Computed values

1. Au (110) [Fm-3m] on top of BaSiF6 (11-20) [R-3m]: r2SCAN+rVV10 shortest distance across 2.80 Å, interface dipole 0.227 eV
2. IrGe (001) [Pnma] on top of AlGaAs2 (001) [P-4m2] [zincblende (100)]: r2SCAN+rVV10 (remark: this method failed a lab check: work of separation) work of separation 1.69 J/m²
3. Xe (111) [Fm-3m] on top of InP (111)B [F-43m], coincidence cell 3: r2SCAN+rVV10 work of separation 0.193 J/m², shortest distance across 3.72 Å, interface dipole -0.460 eV
4. I41/amd TiO2(112) on Fd-3m Si(100): r2SCAN+rVV10 with HSE06 band edges valence offset (film less substrate) -3.38 eV, conduction offset (film less substrate) -0.901 eV; vs expt.: the interface of Si with TiO2 (amorphous): conduction band offset 0.1 eV (TiO2's edge is the higher, film); the interface of Si with TiO2 (anatase): valence band offset 1 eV (Si's edge is the higher, film, amorphous interfacial layer present, temperature-dependent leakage current)
5. Pmn21 Cu2MgSiS4(010) on Pbam PbZrO3(011): r2SCAN+rVV10 with HSE06 band edges valence offset (film less substrate) 1.55 eV, conduction offset (film less substrate) 1.13 eV
6. 1L-GeSe/Zr (0001) interface: r2SCAN+rVV10 with HSE06 band edges (remark: the sheet didn't stay whole; this method failed a lab check: a barrier's change between two contacts, against spectra) electron barrier 1.17 eV, hole barrier 0.696 eV
7. Ba2ZrS4 (001) [I4/mmm]/AlGaAs2 (001) [P-4m2] [zincblende (100)] stack: r2SCAN+rVV10 with HSE06 band edges valence offset (film less substrate) -1.78 eV, conduction offset (film less substrate) -2.17 eV
8. BN (0001) [P63/mmc] on top of Si (110) [Fd-3m], coincidence cell 4: r2SCAN+rVV10 work of separation 0.270 J/m², shortest distance across 3.41 Å, interface dipole -0.371 eV
9. YB6 (111) [Pm-3m] on top of PtSe2 (0001) [P-3m1]: r2SCAN+rVV10 work of separation 0.587 J/m², shortest distance across 2.15 Å, contact potential -0.630 eV
10. Fm-3m Fe3Al(110) on Im-3m Cr(110): r2SCAN+rVV10 work of separation 5.05 J/m², shortest distance across 2.48 Å, contact potential -0.0598 eV
11. a-HfO2 with an Ir3Y metal gate: DFT (r2SCAN) (remark: a learned potential made the glass) work function of the parted electrode 3.12 eV, unrelaxed work of separation 3.35 J/m²
12. CoAl (110) [Pm-3m] on top of Nb3Te (110) [Pm-3n]: r2SCAN+rVV10 work of separation 3.95 J/m², shortest distance across 2.27 Å, contact potential 1.38 eV
13. Ga0.5Al0.5P/GaP heterojunction on GaP(001): HSE06 with spin–orbit coupling electron barrier from the first layer into the second 0.299 eV, hole barrier from the first layer into the second -0.294 eV, calculated first layer's gap 2.21 eV, calculated second layer's gap 2.22 eV
14. V3Sn (100) [Pm-3n] on top of ZrO2 (100) [Pca21]: r2SCAN+rVV10 (remark: this method failed a lab check: work of separation) work of separation 2.49 J/m²
15. AuBr (001) [P42/ncm]/MoS2 (0001) [P63/mmc] stack: r2SCAN+rVV10 with HSE06 band edges valence offset (film less substrate) -0.125 eV, conduction offset (film less substrate) 0.933 eV
16. Ni (001)/Sc2Si2O7 (111) (thortveitite structure) interface: r2SCAN+rVV10 spacing 1.45 Å
17. a-Mg0.7Be0.3O/GaN: dielectric-dependent PBE0 (remark: a learned potential made the glass) calculated insulator gap 6.32 eV
18. B2 Cr1 Ir5 Mg2 in No. 127: DFT (r2SCAN) largest atomic moment 2.47 μB, magnetisation 0.00 T, size of the spin polarisation at Fermi level 0.00 %, lead of parallel spins over the best other order -86 meV per magnetic atom
19. BaTiO3 (11-20) [R3m] on top of Ba2MgWO6 (110) [Fm-3m]: r2SCAN+rVV10 work of separation 0.841 J/m², shortest distance across 2.56 Å, interface dipole -0.206 eV
20. ThO2 (110) [Fm-3m]/ZnSe (110) [F-43m] stack: r2SCAN+rVV10 with HSE06 band edges valence offset (film less substrate) -2.33 eV, conduction offset (film less substrate) 1.36 eV
21. Ba1 Cu2 O2 in No. 141: DFT (r2SCAN) volume 16.5 Å³/atom; vs expt.: volume 16.48 Å³/atom (diffraction)
22. Zn0.625Mg0.375S0.9375Te0.0625/Ga0.3125Al0.6875As heterojunction on GaAs(110): HSE06 with spin–orbit coupling (remark: this method failed a lab check: barrier for electrons) electron barrier from the first layer into the second 0.258 eV
23. TeO2 on phosphorene: HSE06 with r2SCAN's spin-orbit shift calculated lower sheet's gap 1.55 eV, calculated upper sheet's gap 3.67 eV
24. Ge/Si0.125Ge0.875 on Si0.03Ge0.97(001): HSE06 with spin–orbit coupling electron barrier from the first layer into the second 0.0178 eV, hole barrier from the first layer into the second 0.0904 eV, calculated first layer's gap 0.715 eV, calculated second layer's gap 0.823 eV